Compound  Symmetry  System  Functional  Remark  Result  experiment
PdAu2Al6  C2/m  -  GAM  -  D(E) averaged from about 0.4 eV below to about 0.4 eV above EF 0.318 states/eV per atom  -
B2 CoFe  Pm-3m  -  SCAN+rVV10  -  D(E) averaged from about 0.4 eV below to about 0.4 eV above EF 0.470 states/eV per atom; spin polarization near the Fermi level -46.44 %; largest single-site spin moment (m_max) 2.957 μB  ordered moment 3 μB (CuZn type, for Fe, ordered state)
chalcopyrite CuAlS2  -  indium replacing copper, 1 of 8 replaced  DFT-r2SCAN  -  a 5.362 Å; c-axis length 10.56 Å; average nearest-neighbor distance at the 4-coordinate dopant site 2.765 Å; volume change per atom 3.315 %  -
Cd2ZnSe3  Imm2  (010) slab, thickness t = 12.6 Å  DFT (LDA)  -  calculated bandgap 1.08 eV  bulk Cd2ZnSe3 (alloy, P63mc): band gap 1.99 eV (295 K, photoluminescence)
Ni3CuAl2  P4/mmm  neutral nickel monovacancy (next to 8 Al and 6 Ni), simulation box of 24 atoms  DFT-r2SCAN  doubtful: the average over energy may be far from the value at the Fermi level itself, and can even change the other way  D(E) averaged from about 0.4 eV below to about 0.4 eV above EF 0.447 states/eV per atom  -
Sc2Co3RhSn2  Fmmm  -  DFT-r2SCAN  -  bulk modulus B 138 GPa  -
La2Pd4Ga3Al  C222  Pt substituting for Pd (site 1 of 3), 1 in 12  SOGGA11  -  D(E) averaged from about 0.4 eV below to about 0.4 eV above EF 0.653 states/eV per atom  -
Pd8AuSn6  R-3  platinum replacing palladium (12-fold site), 1 of 16 replaced  DFT-HSE06  -  energy of substitution 0.28 eV  -
ordered Cs0.5Rb0.5HCl2  I422  -  DFT (LDA)  -  electron effective mass m* 0.42 m₀  -
ScCo4Sn2Ge4  I-42m  (001) slab, thickness t = 8.3 Å  DFT-r2SCAN  -  average nearest-neighbour interatomic distance 2.376 Å; vertical distance between the film's topmost and bottommost nuclei 7.952 Å; closest atom–atom distance 2.272 Å  -
ordered BaSn0.5Ge0.5  Amm2  (010) slab, thickness t = 7.7 Å  MACE-MPA-0 (machine-learned potential)  -  γ_surf 0.61 J/m²  -
BaFeTeO6  P312  (11-20) slab, thickness t = 10.2 Å  DFT-PBEsol  -  CBM depth below vacuum 5.98 eV  -
Sr3SeF3  R-3  neutral Se interstitial, 28-atom cell, from the pure elements  r2SCAN+D3(BJ)-ATM  doubtful: it includes the strain energy of another functional's geometry  ΔEf -5.19 eV  -
Pb8SeSTe6  P-1  -  GFN1-xTB (tight binding)  -  bulk modulus B 97 GPa  -
LuSn2  Cmcm  -  DFT-PBEsol  -  D(E) averaged from about 0.2 eV below to about 0.2 eV above EF 0.430 states/eV per atom  -
Hf4Zr2CN5  C2/m  (010) slab, thickness t = 14.5 Å  r2SCAN+SOC  doubtful: it includes the strain energy of another functional's geometry  γ_surf 2.95 J/m²  -
PdNi3Se6  R3  neutral selenium monovacancy (site 2 of 2), 30-site supercell, all Δμ = 0 relative to the elemental phases  vdW-DF  doubtful: it includes the strain energy of another functional's geometry  ΔEf 0.38 eV  -
Ca2MnO4  Pbam  (010) slab, thickness t = 13.9 Å  r2SCAN+rVV10  -  ionisation energy 4.52 eV  -
Hf6PtSn  Pm-3  neutral Pt vacancy, 32-atom cell  DFT-r2SCAN  -  D(E) averaged from about 0.4 eV below to about 0.4 eV above EF 0.904 states/eV per atom  -
Sr2TaN3  C2/c  (001) slab, thickness t = 18.7 Å  SevenNet-l3i5 (machine-learned potential)  -  γ_surf 0.80 J/m²  -
MgY2Se3  I4/mmm  (001) slab, thickness t = 8.6 Å  DFT-HSE06  -  vacuum work function 2.10 eV  -
TaMoO4  Cmmm  (100) slab, thickness t = 6.9 Å  DFT-r2SCAN  -  vacuum work function 4.17 eV  -
SrPbTi6O14  Pm  -  DFT-r2SCAN  -  onset energy of strong light absorption (abs. coeff. 10/μm) 3.567 eV; reflectance (589 nm) 18.50 %; optical constant n at 589 nm 2.509; optical extinction coefficient at a wavelength of 589 nm 0.000; optical constant n at 193 nm 2.204; optical extinction coefficient at a wavelength of 193 nm 1.113  -
IrGe4  Ccce  (001) slab, thickness t = 11.4 Å  DFT-HSE06  -  D(E) averaged from about 0.2 eV below to about 0.2 eV above EF 0.339 states/eV per atom  -
γ′-Co4N  -  -  AM05  -  D(E) averaged from about 0.4 eV below to about 0.4 eV above EF 1.171 states/eV per atom; spin polarization near the Fermi level -73.06 %; largest single-site spin moment (m_max) 1.825 μB  Co4N (Pm-3m): ordered moment 1.75 μB (film, for Co, 17 K, polarised neutron reflectivity at 0.5 T)
InGa5N5Sb  P3m1  neutral gallium monovacancy (site 3 of 5), 36-site supercell, all Δμ = 0 relative to the elemental phases  DFT-r2SCAN  -  ΔEf 6.73 eV  -
Ti5In4  -  thin film exposing the (110) face, around 7 Å in thickness  DFT-HSE06  -  calculated bandgap 0.00 eV  -
Ag5Cu4  Fmmm  -  PET-MAD-S 1.6 (machine-learned potential)  -  heat of formation 0.05 eV/atom  -
RbTlI2  R-3m  (10-10) slab, thickness t = 7.2 Å  optB88-vdW  doubtful: it includes the strain energy of another functional's geometry  γ_surf 0.30 J/m²  -
K2NiTe2  C2/m  -  DFT-r2SCAN  -  volume 31.3 Å^3/atom  -
PtPdNi2Si2  P4mm  neutral silicon-on-platinum antisite defect, 24-site supercell, all Δμ = 0 relative to the elemental phases  DFT-r2SCAN  -  ΔEf 2.80 eV  -
Ni3InSnSe2  R-3m  phosphorus replacing selenium, 1 of 8 replaced  DFT-r2SCAN  -  D(E) averaged from about 0.4 eV below to about 0.4 eV above EF 0.474 states/eV per atom  -